[r2SCAN+U] TlPbCo₂GeO₄(PO₄) [P2₁]: magnetic moment per atom = 0.00 μ_B/atom
[r2SCAN+rVV10] InGa3 [Cmcm]: spin polarization of the current (negative for minority spin) = 0.00 %, rms Fermi velocity = 10.95 10⁵ m/s, ω_p,min over all directions = 6.72 eV, product of bulk resistivity and electron mean free path = 11.5 10⁻¹⁶ Ω m², resistivity–mean free path product along the most favorable axis = 10.7 10⁻¹⁶ Ω m², ρλ along the worst axis = 12.6 10⁻¹⁶ Ω m²
[r2SCAN+rVV10, harmonic] Cs2AgAu [Fm-3m], element: Ag: RMS displacement of Ag along one axis at 298 K (r2SCAN+rVV10) = 0.24 angstrom
[r2SCAN+rVV10] BaSn₅S₆ [Pmn2₁]: mass per unit volume = 4.95 g/cm3, formation energy with respect to competing phases = 43 meV atom⁻¹, cohesive energy (E_coh) = 3.99 eV atom⁻¹
[r2SCAN] Mg₂Hf₂ZrH₁₀ [R3̄m]: magnetic moment per atom = 0.00 μ_B/atom
[r2SCAN] MnPtAl [P6₃/mmc]: principal plasma energy ratio ħω_p,mid/ħω_p,max = 0.92, solar absorptance of a flat surface = 37 %, visible light transmittance of a film 10 nm thick = 30 %, plasmonic quality factor −ε_1/ε_2 at 633 nm = 0.25, reflectance at 633 nm = 56 %, variation of reflectance R with polarisation at 633 nm = 8 points
[an optimally tuned hybrid (PBE-based)] La₂O₂(O₂) [C2/m]: short-range HFX fraction α_SR (tuned) = 32.7 %, spread of the Wannier function used for tuning = 1.79 Å²
[r2SCAN] Ti₄C₃N [R3̄m]: mass per unit volume = 5.03 g/cm3, formation energy with respect to competing phases = 6 meV atom⁻¹, cohesive energy (E_coh) = 7.04 eV atom⁻¹, N(E_F) = 0.18 per eV per atom
[r2SCAN] Sr2LaCu3O7 [Pmmm], (101) surface: work function = 3.92 eV
[HSEsol] Y₂Ni₂O₇ [Fd3̄m]: theoretical band-gap energy = 1.93 eV
[r2SCAN] Ca₂ZnAs₂ [Pm]: mass per unit volume = 4.22 g/cm3, formation energy with respect to competing phases = 27 meV atom⁻¹, cohesive energy (E_coh) = 3.41 eV atom⁻¹
[r2SCAN] Sc₂AsSe [R3̄m]: heat of formation = -1.76 eV atom⁻¹
[HSE06, on the structure from r2SCAN+U, of the electrons alone, at long wavelengths] Li₂CuTiO₄ [C2/m]: Δn = 0.411, refractive index n = 2.039
[HSE06] Cs₂Cd₂InAlTe₆ [C2]: theoretical band-gap energy = 2.21 eV
[r2SCAN] LiHg₂ [P6₂22], (0001) face: surface formation energy = 0.33 J m⁻²
[r2SCAN] HoGa₂ [P6/mmm] (remark: 4f moments left out): magnetic moment per atom = 0.00 μ_B/atom
[r2SCANh] HfGeO₄ [Cmcm]: V/N = 12.9 Å³ per atom [observed: HfGeO4 (I41/a): volume = 10.34 Å³/atom (diffraction)]
[r2SCAN] Sr₂LaAlGe₂O₉ [P3m1]: V/N = 11.0 Å³ per atom
[r2SCAN] NaPtHg [F4̄3m]: V/N = 22.5 Å³ per atom
[r2SCAN] Pb2HfGeO6 [R3m]: bulk modulus K = 161 GPa
[r2SCAN] SrY2O4 [Pnma]: V/N = 14.6 Å³ per atom [observed: volume = 14.58 Å³/atom (diffraction)]
[r2SCAN+rVV10] Ba₄PdSb₂ [I4̄2d], (310) face (remark: may be polar): surface formation energy = 0.64 J m⁻²
[r2SCAN+rVV10] Sb₈Se₃S₉ [P1̄]: heat of formation = -0.31 eV atom⁻¹
[r2SCAN+D4] MgSb₂Te₄ [R3̄m]: theoretical smallest direct gap = 0.77 eV
[r2SCAN+rVV10] NaBaTiNbO₆ [R3m]: magnetic moment per atom = 0.00 μ_B/atom
[r2SCAN+D4] WMo₂B₃ [Cmcm]: shear modulus of elasticity = 214 GPa, Young's modulus (Y) = 532 GPa
[r2SCAN+rVV10] Li₃Se₄ [P1̄]: V/N = 21.7 Å³ per atom
[HSE06] Cd₃Zn₅Br₁₆ [P2₁/m]: theoretical smallest direct gap = 4.17 eV
[r2SCAN] CdZnSbAs [P2₁/c], (110) face (remark: perhaps lowered by a distortion): surface formation energy = 0.45 J m⁻²
[r2SCAN] Zr₄B₂C₂O [P3̄m1]: ρ(300 K) for 8 nm × 8 nm wire from r2SCAN = 27.6 μΩ cm
[r2SCAN] LiTaN2 [I-42d], (111) surface: surface formation energy = 1.91 J m⁻²
[Boltzmann equation in r2SCAN] LiLaPt₂O₄ [P4₂/mmc], temperature: 300: average lattice thermal conductivity at room temperature (r2SCAN) = 9.5 W/(m·K), lowest directional κ_L at room temperature (r2SCAN, phonon BTE) = 6.17 W/(m·K), ratio of maximum to minimum directional lattice thermal conductivity at room temperature from the Boltzmann transport equation with the r2SCAN functional = 2.60, mean phonon Γ/ω at room temperature (r2SCAN BTE) = 1.84 %, fraction of the phonon thermal conductivity carried by interband tunneling at room temperature (r2SCAN BTE) = 3.28 %